Calculated properties

crystal & space group & case & measured & functional & volume [Å³/atom] \\
\hline
MnCoNi2 & Pmmm & -3% uniaxial strain along [001] & - & CHGNet 0.3.0 (machine-learned potential) & 10.9 \\
tetragonal Zn4NSbBr2 & I-4m2 & - & - & PET-OMAD-S (machine-learned potential) & 19.0 \\
VNbCN & P3m1 & +3% biaxial strain in the (0001) plane & - & DFT-PBEsol & 10.1 \\
wurtzite BeSe & - & +3% biaxial strain parallel to (0001) & - & DFT-r2SCAN & 18.2 \\
tetragonal zirconium hafnium sulfide ZrHfS4 & P-4m2 & - & - & DFT-PBE & 20.6 \\
Nb4CN3 & Cmmm & - & - & MACE-MPA-0 (machine-learned potential) & 11.1 \\
tetragonal silver cobalt manganese oxide Ag2CoMnO4 & I-4m2 & - & - & DFT-PBEsol & 11.0 \\
triclinic Al5InAs3P3 & P1 & uniaxial strain ε = +2.4% along [100] & - & GFN1-xTB (tight binding) & 22.4 \\
B1 InN & - & - & InN (P63mc): volume 15.39 Å³/atom (diffraction) & DFT-r2SCAN & 12.7 \\
MnGeO3 ilmenite & - & +2.4% biaxial strain parallel to (0001) & unstrained MnGeO3 (Pbca): volume 12.07 Å³/atom (diffraction) & DFT-PBEsol & 10.6 \\
trigonal zirconium titanium selenide ZrTiSe4 & P-3m1 & - & ZrTiSe4 (P2/m): volume 23.13 Å³/atom (diffraction) & PBE+D3(BJ) & 22.3 \\
rhombohedral tin lead silicide Sn5Pb4Si & R3m & - & - & DFT-PBE & 37.6 \\
tetragonal hafnium nitride Hf2N & P4_2/mnm & - & - & DFT-r2SCAN & 15.2 \\
orthorhombic tungsten molybdenum silicide WMo2Si6 & C222 & - & - & DFT-r2SCAN & 13.3 \\
rhombohedral iron bromide FeBr3 & R-3 & +1.2% biaxial strain parallel to (0001) & - & rVV10 & 27.5 \\
tetragonal calcium lead titanium oxide CaPbTi2O6 & P4/mmm & under 2 GPa & - & DFT-PBEsol & 11.6 \\
tetragonal lanthanum ruthenium germanide LaRu2Ge2 & I4/mmm & - & - & DFT-PBEsol & 18.3 \\
monoclinic lithium phosphide Li2P3 & C2/m & - & - & DFT-PBE & 19.1 \\
monoclinic magnesium tin zinc oxide MgSn3Zn2O6 & Pm & -0.5% biaxial strain parallel to (001) & - & PBE+D3(BJ) & 15.6 \\
beta-brass (CuZn) & Pm-3m & - & volume 12.77 Å³/atom (diffraction) & PET-OMat-S (machine-learned potential) & 13.0 \\
trigonal ZnSiN2 & P3m1 & - & - & DFT-PBE & 10.8 \\
MgCdSn2O6 & R3 & at 4 GPa & - & SevenNet-l3i5 (machine-learned potential) & 12.2 \\
defect chalcopyrite CdAl2Te4 & - & - & - & PBE+D3(BJ) & 32.0 \\
trigonal K2As2SnS6 & P-3 & - & volume 25.59 Å³/atom (293 K, diffraction) & rev-vdW-DF2 & 26.0 \\